r²SCAN+D3(BJ) gives monoclinic As₄Te₅ [P2₁/m, monoclinic] (under 2 GPa) a V/N of 30 Å^3/atom.
Measurements on SiF4 (I-43m) find a volume of 15.83 Å³/atom (diffraction). vdW-DF2 predicts that orthorhombic SiF₄ (silicon(IV) fluoride) [Fdd2, orthorhombic] has a V/N of 15 Å^3/atom.
N12 predicts that tetragonal AgHfZr [I4mm, tetragonal] has a V/N of 20 Å^3/atom.
PBEsol gives Sc5PdIn4 [P4/mmm] a V/N of 21 Å^3/atom.
HSE03 gives tetragonal AuPtSr₂Zn₁₂ [I4/mmm, tetragonal] a V/N of 20 Å^3/atom.
HSE06 gives K2MgGeS4 [I-42m] a V/N of 24 Å^3/atom.
In experiments on C2H5N3O3 (Cc), the volume is 8.42 Å³/atom (77 K, diffraction). rVV10 predicts that monoclinic C₂H₅N₃O₃ [Cc, monoclinic] has a V/N of 8 Å^3/atom.
PBEsol predicts that CoCu [P-3m1] (at 10 GPa) has a V/N of 10 Å^3/atom.
PBEsol gives Pt3Pd2In [Fddd] (-3% biaxial strain in the (001) plane) a V/N of 15 Å^3/atom.
MS1 predicts that rhombohedral Na₂O₆SeZr [R3̄, rhombohedral] ((0001)-plane biaxial strain: -1%) has a V/N of 11 Å^3/atom.
PBEsol predicts that tetragonal Au₂CdS₄Sn [I4̄2m, tetragonal] has a V/N of 24 Å^3/atom.
PBEsol gives In2Se [Pnnm] (at 4 GPa) a V/N of 25 Å^3/atom.
r2SCAN predicts that trigonal Al₂CrNb₃Si₂ [P3m1, trigonal] has a V/N of 17 Å^3/atom.
PET-OMat-S (machine-learned potential) predicts that orthorhombic Cr₄HfTi [Pmma, orthorhombic] (under uniaxial strain of -3% in the [100] direction) has a V/N of 14 Å^3/atom.
PET-OMat-S (machine-learned potential) predicts that Cs4Au2SbP [Amm2] has a V/N of 41 Å^3/atom.
MACE-MPA-0 (machine-learned potential) gives monoclinic Cs₃GaO₆Tl₂ [C2/m, monoclinic] a V/N of 18 Å^3/atom.
PET-OMat-S (machine-learned potential) gives InGa4P2As3 [Imm2] (-1% uniaxial strain along [010]) a V/N of 23 Å^3/atom.
PBEsol gives triclinic CrPt₄ [P1̄, triclinic] a V/N of 14 Å^3/atom.
PET-MAD-S 1.6 (machine-learned potential) predicts that TaRu2 [P6422] has a V/N of 15 Å^3/atom.
r2SCAN gives orthorhombic As₂Ga₄NP [Pmm2, orthorhombic] a V/N of 19 Å^3/atom.
MACE-MPA-0 (machine-learned potential) predicts that monoclinic Co₃FeSi₂ [C2/m, monoclinic] (under 10 GPa) has a V/N of 10 Å^3/atom.
HSE06+D3 gives rhombohedral HfPtSe₆Sn [R3, rhombohedral] (under 4 GPa) a V/N of 22 Å^3/atom.
SevenNet-l3i5 (machine-learned potential) gives tetragonal NPuTe [P4/nmm, tetragonal] ((001)-plane biaxial strain: +3%) a V/N of 19 Å^3/atom.
PET-OMat-S (machine-learned potential) gives monoclinic S₆Se₂Sn₃Ti [C2, monoclinic] ((100)-plane biaxial strain: -0.8%) a V/N of 24 Å^3/atom.